* alpha-GeSe (Pnma), sheet, 1 layer: LDA electron affinity 3.6 eV; vs observed: GeSe (Pnma): electron affinity = 4.27 eV (ionisation energy less the band gap)
* Au (Fm-3m, #225), neutral gold vacancy, 27-atom simulation cell, with respect to the elemental phases: PBE (remark: doubtful: it includes the strain energy of another functional's geometry) formation energy 0.4 eV; vs observed: Au (Fm-3m): vacancy formation energy = 0.97 eV
* In6Se5S (Cm, #8): MACE-MPA-0+D3(BJ) (machine-learned potential) (remark: without LO-TO splitting) highest zone-center phonon frequency 271 cm-1
* MoSeTe (P-3m1, #164), isolated sheet, 2L: RPBE hole mass (harmonic mean over directions) 0.697 m_e